PBE run on CuGaI4 [I-4], +0.75% biaxial strain in the (001) plane finished: atomic volume = 42.3 Å³ per atom; vs experimental value: unstrained CuGaI4 (I-4): volume = 35.91 Å³/atom (diffraction)
PBE run on SnHfSi2O8 [P3m1, no. 156], at the lattice parameters of SnGeSi2O8 finished: calculated minimum vertical band gap = 3.441 eV
PET-OMat-S (machine-learned potential) run on NaRb3H4 [Pmmm, no. 47] finished: formation energy from the elements = -0.14 eV atom⁻¹
PBE run on FeMoPSb [Pm] finished: atomic volume = 15.7 Å³ per atom
PBEsol run on SnS2, sheet finished: electron affinity = 5.23 eV
PBEsol run on Ge4S2SeTe [C2/m] finished: formation energy from the elements = -0.21 eV atom⁻¹
PBE0@PBE run on CsTlPb2F6 [R3, no. 146], -1% equibiaxial strain in (0001) finished: calculated minimum vertical band gap = 5.726 eV
GW (G₀W₀@PBE) run on SrMgS2 [R-3m, no. 166] finished: calculated minimum vertical band gap = 4.327 eV
HSE06 run on SnGe2Se3 [Immm, no. 71] (remark: doubtful: the step to a band edge, which was taken from another method's bands, may not hold here) finished: calculated E_g = 0.00 eV
PBEsol run on MnRu2Co [P3m1, no. 156] finished: magnetic moment per atom = 0.12 Bohr magnetons per atom
GFN1-xTB (tight binding) run on Sn2Ge5Si5 [P1], +0.75% shear strain between [010] and [001] finished: strain energy = 0.108 meV atom⁻¹, shear stress σ_s = 0.188 GPa
LDA (VWN) run on Ni2Cu [I4/mmm, no. 139], +2% equibiaxial strain in (001) finished: magnetic moment per atom = 0.29 Bohr magnetons per atom